First-principles data

## K4SeSO6 (space group P3m1), -3% biaxial strain in the (0001) plane
GGA-PBEsol results
low-frequency dielectric constant: 9.0

## BrClI4Rb2Zr (space group I4mm)
r2SCAN meta-GGA results
remark: doubtful
conduction-band effective mass: 1.28 m₀

## CoHfNiTa (space group Amm2)
HSE06 hybrid DFT results
density of states N(E) averaged over approximately EF ± 0.2 eV: 0.303 states/eV per atom
mean Fermi speed: 4.214 10⁵ m/s
G_VRH: 79.16 GPa
VRH Young's modulus: 210.0 GPa
polycrystalline Poisson's ratio ν (Hill average): 0.327
longitudinal sound speed in the polycrystalline material: 4.811 km/s

## CsNaS (space group P-6m2)
r2SCAN meta-GGA results
mean atomic volume: 32.4 Å^3/atom
observed: CsNaS (P4/nmm): volume 30.43 Å³/atom (diffraction)

## BCCo2La4Zn2 (space group I4/mmm)
PBEsol+SOC results
density of states N(E) averaged over approximately EF ± 0.2 eV: 0.655 states/eV per atom

## Ba2CaSb2Sr (space group P-4m2)
GGA-PBEsol results
mean atomic volume: 37.2 Å^3/atom

## F6K2LuNa (space group I4/m)
SevenNet-0+D3(BJ) (machine-learned potential) results
formation energy: -3.42 eV atom⁻¹

## NiPrSi (space group P4/nmm)
PBEsol+DMFT results
maximum long-time d-shell magnetic moment in the paramagnetic phase: 0.075 Bohr magnetons
largest unscreened (instantaneous) d-shell local moment: 1.000 Bohr magnetons
quasiparticle mass renormalization: 1.135

## P2SSe3Zr4 (space group Pm), under uniaxial strain of -1.5% in the [100] direction
HSE06+D3(BJ) results
elastic strain energy: 2.304 meV atom⁻¹
uniaxial stress (tension positive): -2.374 GPa

## Cd2STe3Zn2 (space group Pmm2)
GGA-PBEsol results
remark: doubtful
average ε∞: 8.663
Tr(κL)/3 at room temperature: 4.465 W/mK
average κL at room temperature (isotopically pure): 4.547 W/mK
static refractive index n(0) averaged over directions: 2.943

## CsHIORb (space group Cm)
GGA-PBEsol results
remark: doubtful: the cells may differ in a second way, such as a distortion that only some of them made, so their differences needn't come from the stated change
calculated energy band gap: 3.13 eV

## Ir2Sc3Sn (space group P4/mmm)
GGA-PBEsol results
calculated energy band gap: 0.00 eV

## Al2Co3Hf (space group P4/mmm)
PBEsol+SOC results
calculated energy band gap: 0.00 eV

## Au2Br6Ru (space group R-3)
PBEsol+DMFT results
maximum long-time d-shell magnetic moment in the paramagnetic phase: 0.161 Bohr magnetons
largest unscreened (instantaneous) d-shell local moment: 1.264 Bohr magnetons
quasiparticle mass renormalization: 1.036

## Ga2SSe3Zn (space group P1)
mBJ results
conduction-band effective mass: 0.25 m₀

## rutile SnO2 (space group P42/mnm), at 4.5 GPa
HSE06 hybrid DFT results
mean atomic volume: 11.8 Å^3/atom
observed: SnO2 (P42/mnm) at ambient pressure: volume 11.92 Å³/atom (diffraction)

## Ti3Zn6Si2Ge (space group C2/m)
GGA-PBEsol results
mean atomic volume: 14.0 Å^3/atom

## Ag2HgGeTe4 (space group I-42m), +1.5% biaxial strain in the (100) plane
rev-vdW-DF2 results
mean atomic volume: 33.9 Å^3/atom

## CoMn2Zn (space group P4mm), 5 GPa
PET-OMat-S (machine-learned potential) results
mean atomic volume: 11.4 Å^3/atom

## brownmillerite In2O5Sr2, -1.2% biaxial strain parallel to (100)
r2SCAN meta-GGA results
calculated smallest direct gap: 1.411 eV

## O8Sn2TiV (space group Immm)
AM05 results
remark: doubtful: it includes the strain energy of another functional's geometry
enthalpy of mixing ΔH_mix from the Cmmm end members VSnO4 and TiSnO4: 6.423 meV atom⁻¹

## Cr2Ir (space group Cmcm), +2.25% shear, axes [100] and [010]
PET-OMat-S (machine-learned potential) results
lowest zone-center optical phonon frequency (negative if imaginary): 98.95 cm⁻¹

## O5Pb2W (space group C2/c)
HSE12 results
bulk modulus: 76 GPa

## cadmium tin nitride (CdSnN2) (space group I-42d)
LAK results
mean atomic volume: 16.3 Å^3/atom